Calculated properties

Q: What does SevenNet-0 (machine-learned potential) give for CaY2S3O in Cm?
A: The shear modulus (Hill average) is 30.99 GPa, the Young's modulus (Hill average) is 78.97 GPa, the Poisson's ratio (Hill average) is 0.274, the longitudinal speed of sound in a polycrystal is 5.443 km/s, the transverse speed of sound in a polycrystal is 3.037 km/s and the elastic Debye temperature is 352.4 K.

Q: What does AM05 give for trigonal TaCrC in P3m1, trigonal?
A: The volume is 11.6 Å³ per atom.

Q: What does HSE06 hybrid DFT give for tetragonal Hf₂Nb₂CN₃ in P4mm, tetragonal?
A: The formation energy is -1.34 eV per atom.

Q: What does DFT (PBEsol) give for rhombohedral lanthanum ferrite (remark: doubtful)?
A: The volume is 11.2 Å³ per atom.
In experiments on LaFeO3 (Pnma), the volume is 12.11 Å³/atom (diffraction).

Q: What does HSE06 hybrid DFT give for ZrAl in P4/mmm (remark: doubtful: it includes the strain energy of another functional's geometry)?
A: The formation energy is -0.50 eV per atom.
Experiment gives ZrAl (Cmcm) a formation enthalpy of -106 kJ/mol, or -0.5493 eV/atom (Knudsen effusion).

Q: What does DD-r²SCANH give for trigonal MgCdZnO₃ in P3m1, trigonal (under uniaxial strain of -0.75% in the [1-100] direction)?
A: The computed band gap is 2.29 eV.

Task: estimate the r²SCAN+D3(BJ) result for trigonal ReSSe in P3m1, trigonal.
Answer: density 8.581 g/cm³, mean distance to the nearest neighbour 2.433 Å and mean distance from the Re site to its 6 nearest neighbours 2.447 Å

Q: What does HSE06 hybrid DFT give for 15R-zinc sulfide?
A: The computed smallest direct gap is 3.437 eV.
In experiments on ZnS (sphalerite, F-43m), the band gap is 3.6 eV.

Task: estimate the HSE06 hybrid DFT result for monoclinic Cr₂TiNbHf₂N₆ in C2, monoclinic.
Answer: formation energy -1.30 eV per atom

Q: What does DFT (PBEsol) give for Rb2PdAsP in P21/m (remark: doubtful)?
A: The hole mass (harmonic mean over directions) is 0.601 m_e.

Q: What does rVV10 give for Hf2TiS4Se2 in Cm?
A: The hole mass (harmonic mean over directions) is 0.388 m_e, the shear modulus (Hill average) is 24.46 GPa, the Young's modulus (Hill average) is 60.62 GPa and the Poisson's ratio (Hill average) is 0.239.

Task: estimate the HSE06 hybrid DFT result for monoclinic Sn₇S₂Se₂Te₃ in C2/m, monoclinic.
Answer: formation energy -0.31 eV per atom